First-principles data

| Compound | Space group | Case | Method | Calculated E_g^dir [eV] | experimental value |
|---|---|---|---|---|---|
| TlMgInI2Br4 | C2 | - | DFT-r2SCAN | 2.608 | - |
| CsKH₂I₄ | I422, no. 97 | - | r2SCANh | 4.900 | - |
| In₄AlPAs₄ | Imm2, no. 44 | - | DFT-PBEsol | 0.162 | - |
| MgBeGe₂As₄ | I4̄, no. 82 | using the MgBeSn₂As₄ cell parameters | DFT-HSE06 | 0.928 | - |
| MgNb₂O₅ | Cmcm, no. 63 | - | DFT-HSE06 | 1.275 | - |
| Al4P3As | R3m | -0.5% biaxial strain in the (0001) plane | RS-DDH | 3.047 | - |
| Cs₂Li₂SnO₄ | C2/m, no. 12 | - | DFT-PBEsol | 2.932 | - |
| InSiS₃ | P3̄1m, no. 162 | - | DD-r2SCANH | 3.378 | - |
| Ba₄O₃ | P4̄3m, no. 215 | - | DFT-HSE06 | 0.711 | - |
| InAsS₃ | C2/m, no. 12 | - | sX-LDA | 1.630 | - |
| RbLiCdS2 | I-4m2 | - | evGW0@r2SCAN | 3.660 | - |
| Sn₃O₄ | P2₁/c, no. 14 | (100)-plane biaxial strain: +3.6%, cell clamped out of plane | rSCAN | 2.633 | - |
| N | P6₃/mmc, no. 194 | - | DD-PBE0 | 14.57 | N2 (Pa-3): optical gap 8.5 eV (film, 6 K, VUV absorption) |
| RaTe | Fm-3m | - | HISS+SOC | 2.641 | - |
| GeSi3 | P2/m | - | optB88-vdW | 0.657 | - |
| CdSn₄S₂Se₃ | R3m, no. 160 | - | DFT-HSE06 | 1.355 | - |